Crystal, Space group, Case, Theory, Remark, Result, expt.
LiGeNO, Pca21, -, PBEsol, -, E_f -1.29 eV per atom, -
GeBiSbTe4, R3m, "sheet, 1 layer", vdW-DF-cx, doubtful, electron affinity χ 4.92 eV, -
MgP2TiS6, #5, "two-dimensional (2D) nanosheet, number of layers: 1", PBE+D3(BJ), not the ground state; doubtful: the smearing may have much effect on the result, magnetic moment 0.19 Bohr magnetons per atom, -
ferruccite (NaBF4), -, "(001) face, 6.9 Å thick film", r²SCAN, -, valence band maximum below the vacuum level 9.77 eV, -
GeSi2, Imm2, "(010) surface, 11.7 Å film, hydrogen-capped", PBEsol, -, electron affinity χ 3.68 eV, -
InGa2As2Sb (11-20), #156, 4.3 Å thick film, PET-MAD-S 1.6+D3(BJ) (machine-learned potential), -, surface energy γ 0.52 J/m^2, -
WMo2ReS8, #6, "two-dimensional (2D) nanosheet, number of layers: 1", PBEsol, -, E_vac − E_F 4.31 eV, -
cubic BAs, F-43m, -, PBE+D3(BJ), -, computed largest spacing between adjacent energy levels near the Fermi level 1.237 eV; computed HOMO-LUMO gap 1.237 eV, "band gap 1.82 eV (cubic (zinc blende), single crystal, 300 K, UV-visible absorption)"
Ga4TeSe2S, #156, "lead substituting for gallium (site 2 of 4), 1 in every 16 substituted", r2SCAN+D3(BJ), -, substitutional energy 1.61 eV, -
MoCo2B4, Immm, "(001) surface, 18.5 Å film", PBEsol, -, E_vac − E_F 5.12 eV, -
GeCr2SiTe6, R3, -, rVV10, -, magnetic moment 0.60 Bohr magnetons per atom, -
3R-MoS2, R3m, "neutral S vacancy (site 2 of 2), under +1.5% of biaxial strain in the (0001) plane, 36-atom cell", HSE06@PBE, doubtful, computed largest spacing between adjacent energy levels near the Fermi level 0.715 eV, -
CsRbLu2Se4, #12, -, PET-OMat-S (machine-learned potential), without LO-TO splitting, highest-frequency Γ mode without LO–TO splitting 166 cm^-1, -
CdZn4Se5, R3m, "(11-20) surface, 4.1 Å film", PBE, -, surface energy γ 0.21 J/m^2, -
CoPtSi4, #166, -, revPBE, -, density of states within about 0.4 eV of the Fermi energy 0.201 states/eV per atom, -
fcc LaH3 (110), -, 5.9 Å thick film, LDA, -, electron affinity χ 1.98 eV, -
MgCdTe2, R3m, "(11-20) surface, 9.2 Å film", r²SCAN, -, electron affinity χ 3.47 eV, -
Li4Mg2AuGa, #160, -, SevenNet-l3i5 (machine-learned potential), -, bulk modulus 39 GPa, -
GeBi2Se4, #160, -, rev-vdW-DF2, -, m_e* 0.27 m_e, -
SrFePdGe2 (100), #119, 8.5 Å thick film, PBEsol, -, surface energy γ 1.23 J/m^2, -
PtIn2, -, "(111)-oriented slab, thickness of about 15 Å, with substitution of the outermost In by Sn", LDA, -, density of states within about 0.2 eV of the Fermi energy 0.460 states/eV per atom, -
AlTaO4 (010), #15, 10.0 Å thick film, RPBE, doubtful: it includes the strain energy of another functional's geometry, surface energy γ 1.11 J/m^2, -
TiNbO4 (100), #119, 3.9 Å thick film, HSEsol, -, computed E_gap 0.00 eV, -
InSbTe3, #160, "two-dimensional (2D) nanosheet, number of layers: 1", PBE+D3(BJ), -, E_f -0.10 eV per atom, -
Mo4GaS8 (001), #216, 4.9 Å thick film, PBE, -, electron affinity χ 4.82 eV, -
Hf2ZrTiWN5, #44, -, r2SCAN+rVV10, doubtful: it includes the strain energy of another functional's geometry, E_f -1.64 eV per atom, -
Rh3Te4, C2/m, "(001) surface, 11.8 Å film", PBEsol, -, surface energy γ 1.18 J/m^2, -
Cu, -, "(0001)-oriented slab, film thickness ~10 Å", PBEsol, -, E_vac − E_F 4.94 eV, -
Y4HfZrSi2O14, #8, -, PBE, -, m_e* 0.50 m_e, -
EuCuAs, #194, "neutral arsenic vacancy defect, 24-atom simulation cell", r²SCAN, doubtful, density of states within about 0.4 eV of the Fermi energy 1.056 states/eV per atom; degree of spin polarisation around E_F 84.42 %, -
Y6Sc4InGaN12, C2/m, -, MACE-MPA-0+D3(BJ) (machine-learned potential), doubtful: the cell and its end members may not have kept one structure, mixing energy relative to Y3Sc2InN6 and Y3Sc2GaN6 in the P2/m structure -0.127 meV atom⁻¹, -
FeB-type HfSi, Pnma, "(010) surface, 7.6 Å film", PBE, -, density of states within about 0.2 eV of the Fermi energy 0.480 states/eV per atom, -